First-principles data

We ran DFT (r2SCAN) on SiSn in Pm-3m, no. 221 and found that its density is 5.764 g cm⁻³, its mean nearest-neighbour distance is 3.017 angstrom, its lattice parameter a is 3.484 angstrom and its minimum Sn–neighbor distance d_min is 3.017 angstrom. We ran DFT (PBE) on a sheet of BiSbS3 (remark: doubtful) and found that its VBM depth below vacuum is 6.2 eV. When Mg2Zn3O5 in Imm2, no. 44 (biaxially strained by +0.5% in the (001) plane) is calculated with rigid-ion Morse (force field), the elastic strain energy is 0.127 meV atom⁻¹ and the average in-plane normal stress (+ tensile, − compressive) is 0.336 GPa. When tetragonal zinc difluoride is calculated with DFT (PBE) (remark: doubtful: it relaxed to a cell whose proportions differ from the given one's by over 8%), the atomic volume is 12 Å^3/atom. In the lab, it shows a volume of 11.56 Å³/atom (diffraction). When rock-salt silver(I) fluoride is calculated with PBE+D3(BJ), the mean carrier speed at the Fermi energy is 2.053 10⁵ m/s, the elastic tensor component C11 is 74.83 GPa, the elastic tensor component C12 is 62.88 GPa and the elastic tensor component C44 is -4.85 GPa. We ran hybrid DFT (HSE06) on a sheet of molybdenum diselenide (MoSe2) and found that its EA is 3.6 eV. We ran DFT (PBE) on Ta2Ir3Cu3 in P-4m2, no. 115 (pressurized to 15 GPa) and found that its average DOS within approximately ±0.2 eV of the Fermi level is 0.698 states/eV per atom. When GeWO5 in I4mm, no. 107 (pressurized to 1.5 GPa) is calculated with DFT (PBEsol), the atomic volume is 16 Å^3/atom.